Computed values

When cadmium(II) telluride is calculated with GGA-PBEsol, the a is 6.493 Å, the density is 5.824 g/cm3, the ⟨d_NN⟩ is 2.812 Å, the d_min(Te–first shell) is 2.812 Å and the distance from tellurium to the furthest atom in its first coordination sphere is 2.812 Å. In the lab, CdTe (F-43m) shows a = 6.482 Å (zinc blende) and a density of 5.86 g/cm³ (300 K).

When ScCuS2 (space group P3m1) (uniaxially strained by -0.8% along [0001]) is calculated with GGA-PBEsol, the lowest zone-center optical phonon frequency (negative if imaginary) is 109.5 cm⁻¹, the average lattice thermal conductivity at 300 K is 5.450 W/m·K, the κ_L perpendicular to c at 300 K is 6.045 W/m·K, the c-axis lattice thermal conductivity at 300 K is 4.260 W/m·K and the isotropic average of the lattice thermal conductivity tensor at 300 K in the absence of isotopic disorder is 5.476 W/m·K.